DFT results

- hafnium zirconium vanadium nitride Hf₃Zr₂VN₆ (P3m1, no. 156): PET-OMAD-S (machine-learned potential) single-crystal elastic constant C44 113.0 GPa, polycrystalline Poisson's ratio ν (Hill average) 0.268, longitudinal sound velocity v_l (polycrystalline) 6.351 km s⁻¹, polycrystalline transverse sound velocity 3.574 km s⁻¹, Debye temperature from elastic wave velocities 532.6 K
- SrBi2HfO6 (R3): MACE-MPA-0+D3(BJ) (machine-learned potential) single-crystal elastic constant C44 35.14 GPa, polycrystalline Poisson's ratio ν (Hill average) 0.397, longitudinal sound velocity v_l (polycrystalline) 4.010 km s⁻¹, polycrystalline transverse sound velocity 1.658 km s⁻¹, Debye temperature from elastic wave velocities 223.3 K
- LaPdAl₅ intermetallic (P4/mmm, no. 123): PET-OMat-S (machine-learned potential) single-crystal elastic constant C44 52.17 GPa, polycrystalline Poisson's ratio ν (Hill average) 0.221, longitudinal sound velocity v_l (polycrystalline) 5.744 km s⁻¹, polycrystalline transverse sound velocity 3.438 km s⁻¹, Debye temperature from elastic wave velocities 418.7 K
- Sn₂Pb₃Se₃Te₂ (R3̄m, no. 166): PET-MAD-S 1.6 (machine-learned potential) single-crystal elastic constant C44 36.30 GPa, polycrystalline Poisson's ratio ν (Hill average) 0.281, longitudinal sound velocity v_l (polycrystalline) 3.185 km s⁻¹, polycrystalline transverse sound velocity 1.756 km s⁻¹, Debye temperature from elastic wave velocities 185.7 K [experiment: Pb0.6Sn0.4Se0.6Te0.4 (alloy, Fm-3m): Debye temperature = 188.1 K (from elastic constants, from measured sound speeds)]
- V2Al (I4/mmm): PET-OMat-S (machine-learned potential) single-crystal elastic constant C44 91.62 GPa, polycrystalline Poisson's ratio ν (Hill average) 0.292, longitudinal sound velocity v_l (polycrystalline) 7.015 km s⁻¹, polycrystalline transverse sound velocity 3.801 km s⁻¹, Debye temperature from elastic wave velocities 520.4 K
- Mo₁₀Si₆C (P3̄1m, no. 162): PET-OMat-S (machine-learned potential) single-crystal elastic constant C44 97.45 GPa, polycrystalline Poisson's ratio ν (Hill average) 0.297, longitudinal sound velocity v_l (polycrystalline) 6.873 km s⁻¹, polycrystalline transverse sound velocity 3.692 km s⁻¹, Debye temperature from elastic wave velocities 510.0 K
- lanthanum platinum aluminum oxide LaPtAlO₆ (P312, no. 149): MACE-MPA-0 (machine-learned potential) single-crystal elastic constant C44 49.68 GPa, polycrystalline Poisson's ratio ν (Hill average) 0.341, longitudinal sound velocity v_l (polycrystalline) 5.478 km s⁻¹, polycrystalline transverse sound velocity 2.693 km s⁻¹, Debye temperature from elastic wave velocities 381.2 K
- lanthanum palladium gallium silicide LaPdGa₂Si (I4mm, no. 107): PET-OMat-S (machine-learned potential) single-crystal elastic constant C44 49.59 GPa, polycrystalline Poisson's ratio ν (Hill average) 0.282, longitudinal sound velocity v_l (polycrystalline) 4.532 km s⁻¹, polycrystalline transverse sound velocity 2.499 km s⁻¹, Debye temperature from elastic wave velocities 306.4 K
- W₇Ni intermetallic (I4/mmm, no. 139): EAM (force field) single-crystal elastic constant C44 145.6 GPa, polycrystalline Poisson's ratio ν (Hill average) 0.278, longitudinal sound velocity v_l (polycrystalline) 4.984 km s⁻¹, polycrystalline transverse sound velocity 2.763 km s⁻¹, Debye temperature from elastic wave velocities 367.4 K
- AuAgNi₂In intermetallic (R3m, no. 160): MACE-MPA-0 (machine-learned potential) single-crystal elastic constant C44 29.20 GPa, polycrystalline Poisson's ratio ν (Hill average) 0.391, longitudinal sound velocity v_l (polycrystalline) 3.454 km s⁻¹, polycrystalline transverse sound velocity 1.460 km s⁻¹, Debye temperature from elastic wave velocities 194.0 K
- MnCdGe₂As₄ (I4̄, no. 82): MACE-MPA-0 (machine-learned potential) single-crystal elastic constant C44 19.46 GPa, polycrystalline Poisson's ratio ν (Hill average) 0.362, longitudinal sound velocity v_l (polycrystalline) 3.784 km s⁻¹, polycrystalline transverse sound velocity 1.758 km s⁻¹, Debye temperature from elastic wave velocities 201.1 K
- Pb₄MgSeTe₄ (I4/mmm, no. 139): GFN1-xTB (tight binding) single-crystal elastic constant C44 13.75 GPa, polycrystalline Poisson's ratio ν (Hill average) 0.289, longitudinal sound velocity v_l (polycrystalline) 4.082 km s⁻¹, polycrystalline transverse sound velocity 2.225 km s⁻¹, Debye temperature from elastic wave velocities 241.8 K
- Hf5Bi4 (I4/m): MACE-MPA-0 (machine-learned potential) single-crystal elastic constant C44 38.00 GPa, polycrystalline Poisson's ratio ν (Hill average) 0.275, longitudinal sound velocity v_l (polycrystalline) 2.677 km s⁻¹, polycrystalline transverse sound velocity 1.492 km s⁻¹, Debye temperature from elastic wave velocities 166.8 K
- strontium lutetium indium oxide Sr₂LuIn₃O₈ (R3̄m, no. 166): MACE-MPA-0 (machine-learned potential) single-crystal elastic constant C44 27.54 GPa, polycrystalline Poisson's ratio ν (Hill average) 0.369, longitudinal sound velocity v_l (polycrystalline) 5.049 km s⁻¹, polycrystalline transverse sound velocity 2.303 km s⁻¹, Debye temperature from elastic wave velocities 308.0 K
- Pb₄HgSeTe₄ (I4/mmm, no. 139): DFT-PBEsol single-crystal elastic constant C44 10.99 GPa, polycrystalline Poisson's ratio ν (Hill average) 0.281, longitudinal sound velocity v_l (polycrystalline) 2.901 km s⁻¹, polycrystalline transverse sound velocity 1.602 km s⁻¹, Debye temperature from elastic wave velocities 168.0 K
- SrCoSb (P63/mmc): SevenNet-0 (machine-learned potential) single-crystal elastic constant C44 20.20 GPa, polycrystalline Poisson's ratio ν (Hill average) 0.317, longitudinal sound velocity v_l (polycrystalline) 3.695 km s⁻¹, polycrystalline transverse sound velocity 1.912 km s⁻¹, Debye temperature from elastic wave velocities 215.3 K